Simulation summary

formula & space group & experimental value & method & remark & result \\
\hline
TaMnC & I-4m2 & - & PBEsol & not the ground state & cell volume per atom 12 A^3/atom \\
ZnTe & F-43m & band gap = 2.39 eV (2 K) & GW (G0W0 from PBE) & - & theoretical lowest direct bandgap 2.070 eV \\